{"compound": "tetragonal ruthenium nickel silicide RuNiSi2", "space_group": "P4/mmm", "system": "(110) surface, 4.1 Å thin film", "method": "RPBE", "remark": "doubtful: it includes the strain energy of another functional's geometry", "surface energy σ [J/m²]": 1.00}
{"compound": "beta-strontium disilicide", "space_group": "I41/amd", "system": "point defect Ba_Sr, 1 in every 10 substituted", "method": "r²SCAN", "substitutional energy [eV]": 0.17}
{"compound": "hexagonal zirconium molybdenum selenide ZrMoSe4", "space_group": "P-6m2", "system": "point defect Te_Se (next to 3 Zr), 1 in every 16 substituted", "method": "WC", "remark": "doubtful: the average over energy may be far from the value at the Fermi level itself, and can even change the other way", "mean density of states in a window of roughly ±0.4 eV centred on E_F [states/eV per atom]": 0.286}
{"compound": "monoclinic indium gallium nitride InGa2N3", "space_group": "Cm", "system": "(010) surface, 5.0 Å thin film", "method": "HSE06@PBE", "conduction band minimum below the vacuum level [eV]": 4.35}
{"compound": "MgCdZn2Sn2O8", "space_group": "C2/m", "method": "LDA", "ΔE_f [eV atom⁻¹]": -1.88}
{"compound": "trigonal iridium silicide Ir2Si3", "space_group": "P-3m1", "system": "point defect Al_Si (6-fold site), 1 in every 18 substituted", "method": "r²SCAN", "mean density of states in a window of roughly ±0.4 eV centred on E_F [states/eV per atom]": 0.174}
{"compound": "trigonal MoWSeTe3", "space_group": "P3m1", "system": "point defect I_Te (site 1 of 3), 1 in every 12 substituted", "method": "rev-vdW-DF2", "lattice parameter a [Å]": 3.469, "lattice parameter c [Å]": 13.85, "mean distance between the dopant and its 3 nearest neighbours [Å]": 2.765, "volumetric strain based on volume per atom [%]": -0.200}
{"compound": "orthorhombic MgAg2 intermetallic", "space_group": "Immm", "system": "(001) surface, 4.4 Å thin film", "method": "PBE", "mean density of states in a window of roughly ±0.2 eV centred on E_F [states/eV per atom]": 0.350}
{"compound": "WTe2", "system": "sheet", "method": "PBEsol", "conduction band minimum below the vacuum level [eV]": 3.54}
{"compound": "α-germanium selenide", "system": "sheet, 4 ML", "method": "optB88-vdW", "conduction band minimum below the vacuum level [eV]": 3.89, "experiment": "GeSe (Pnma): electron affinity = 4.27 eV (ionisation energy less the band gap)"}
{"compound": "RhPt", "space_group": "R-3m", "system": "(11-20) surface, 8.2 Å film", "method": "PBEsol", "mean nearest-neighbour distance [Å]": 2.621, "slab thickness between the outermost nuclei [Å]": 6.678, "minimum distance between any two atoms [Å]": 2.573}
{"compound": "trigonal ordered In0.25Ga0.75N", "space_group": "P3m1", "system": "point defect Sn_Ga (site 3 of 3), 1 in every 12 substituted", "method": "PBE", "remark": "doubtful: it includes the strain energy of another functional's geometry", "substitutional energy [eV]": 1.70}